Calculations on Cs3H6Lu (space group C2/m, No. 12) with HSE06 yield a magnetic moment of 0.00 μB per atom. With r2SCAN, we obtain for La3NaO5 (space group R-3m, No. 166) a density of 5.98 g/cm³, an energy above competing phases of 33 meV/atom and a cohesive energy of 6.31 eV/atom. Calculations on alpha-GeN2Sr2 with r2SCAN yield a volume of 18.6 Å³ per atom. As measured, GeN2Sr2 (P42/mbc) has a volume of 18.74 Å³/atom (diffraction). Calculations on indium (In) (space group P-6m2, No. 187) with r²SCAN+rVV10 yield a magnetic moment of 0.00 μB per atom. With r2SCAN, we obtain for Al2LiNi (10-11) (space group P6_3/mmc, No. 194) (non-spin-polarized) a surface energy of 1.30 J/m². With r2SCAN, we obtain for Ag2CdGeS3Se (space group Pc, No. 7) a density of 5.02 g/cm³, an energy above competing phases of 7 meV/atom and a cohesive energy of 3.18 eV/atom. With the study of adsorption in HSE06+D4 (starting from r²SCAN's structures), we obtain for the (110) surface of TiO2 (space group I4/mmm) (slab: large) an adsorption energy of OH by HSE06+D4 of 2.25 eV. Calculations on O-site Cl (Cl_O) in ordered ScGa0.5Al0.5O3 (space group R3m, No. 160) with the study of a defect in HSE06 (with r²SCAN's lattice and size correction) yield a Cl's donor level below the conduction-band bottom, by HSE06 of 0.10 eV, a defect's acceptor level by HSE06, above the valence-band top of 4.94 eV and a defect's deepest level by HSE06, from the nearer band edge of 0.10 eV. With HSE06, we obtain for AlCdGaP4Sn (space group I-4, No. 82) a calculated band gap of 1.67 eV. With r²SCAN+D4, we obtain for Al2Ge2Te5 (space group P-3m1) a volume of 30.3 Å³ per atom. Calculations on N5YZr2 (space group P4/mmm, No. 123) with r2SCAN yield a magnetic moment of 0.00 μB per atom. With HSE06+D3, we obtain for RbAu (space group Cmcm) a calculated least direct gap of 0.21 eV, a calculated band gap with spin-orbit coupling of 0.20 eV, a density of 6.97 g/cm³ and an energy above competing phases of 18 meV/atom. As measured, RbAu (CsCl type, Pm-3m) has a density of 6.78 g/cm³. With r2SCAN, we obtain for Cs2HfO3 (1 1 0) (space group Cmcm, No. 63) an ionization energy of 3.24 eV. With r2SCAN, we obtain for Sc3Ni6Si2 (space group Im-3m) a volume of 13.5 Å³ per atom. With r2SCAN, we obtain for Ge4HHf4 (space group R3m, No. 160) a formation energy of -0.51 eV per atom. Calculations on PbS4Y2 (space group Cmcm, No. 63) with r2SCAN yield a mean surface energy of the equilibrium shape of 0.53 J/m², a share of the equilibrium shape on its main form of face of 34 %, a flatness of the equilibrium shape of 1.25, an elongation of the equilibrium shape of 1.02, a sphericity of the equilibrium shape of 0.87 and a formation energy of a 5 nm particle of -1.793 eV per atom. With r2SCAN, we obtain for Pt6Cu3H (space group Pmmn) a volume of 13.2 Å³ per atom. With r2SCAN, we obtain for Mg15Se11Te4 (space group P3m1, No. 156) a density of 3.43 g/cm³, an energy above competing phases of 25 meV/atom and a cohesive energy of 3.42 eV/atom. Calculations on Au2N3Ta4 (space group P6_3/mmc, No. 194) with PBEsol yield a formation energy of -0.84 eV per atom. Calculations on AlO4W (space group C2/m, No. 12) with r²SCAN+rVV10 yield a bulk modulus of 271 GPa. With rev-vdW-DF2, we obtain for gallium(III) sulfide (Ga2S3) (space group P-31m, No. 162) a magnetic moment of 0.00 μB per atom. Calculations on BaSn12Te13 (space group R-3, No. 148) with r²SCAN+rVV10 yield a density of 6.30 g/cm³, an energy above competing phases of 21 meV/atom and a cohesive energy of 3.34 eV/atom. Calculations on Ca2GaZn (space group P2_1/m, No. 11) with r2SCAN yield a formation energy of -0.39 eV per atom. Calculations on LuNi (space group Cmcm, No. 63) with r2SCAN yield a volume of 18.4 Å³ per atom.